Calculated properties

| Crystal | Space group | System | Theory | Result | measured |
|---|---|---|---|---|---|
| cuprous chromite | Cmcm, no. 63 | +3% uniaxial deformation along [100], cell otherwise fixed | r2SCAN | maximum zone-centre phonon frequency ω_max of the modelled cell 721.7 cm⁻¹; largest single-site spin moment (m_max) 2.574 μB; E_strained − E_unstrained 7.762 meV per atom; uniaxial normal stress (compression negative) 7.481 GPa | unstrained CuCrO2 (R-3m): ordered moment 2.8 μB (single crystal, for Cr, 5 K, neutron diffraction) |
| Mo-Ir compound MoIr3 | Pm-3m, no. 221 | - | BLYP | near-Fermi-level density of states (DOS, window half-width ≈ 0.2 eV) 0.909 states/eV per atom; mean magnitude of the group velocity on the Fermi surface 4.291 10⁵ m/s | - |
| Zn2Cd3SeTe4 | R3m, no. 160 | - | Stillinger-Weber (force field) | modulus of rigidity (Hill average) 21.81 GPa; Young's modulus (Voigt–Reuss–Hill average) 56.96 GPa; elastic constant C11 83.83 GPa; elastic constant C12 35.42 GPa; elastic constant C13 30.85 GPa; elastic constant C33 78.85 GPa | - |
| SnGe5C2 | Cmm2 | - | LDA | cell volume per atom 17 Å^3/atom | - |
| yttrium indium aluminum nitride (Y2In2AlN5) | R-3m, no. 166 | - | HSE06 | cell volume per atom 12 Å^3/atom | - |
| Ba2V3O9 | P21 | -0.5% biaxial strain in the (001) plane | PBEsol | cell volume per atom 15 Å^3/atom | unstrained Ba2V3O9 (P21): volume 14.70 Å³/atom (diffraction) |
| AgCd2InS4 | I-42m | - | r2SCAN+D3(BJ)-ATM | lowest optical phonon frequency at Γ (imaginary shown as negative) 40.38 cm⁻¹ | - |
| tantalum metal | Im-3m, no. 229 | +2% uniaxial strain parallel to [001] | PBEsol | cell volume per atom 18 Å^3/atom | unstrained Ta (Im-3m): volume 18.06 Å³/atom (diffraction) |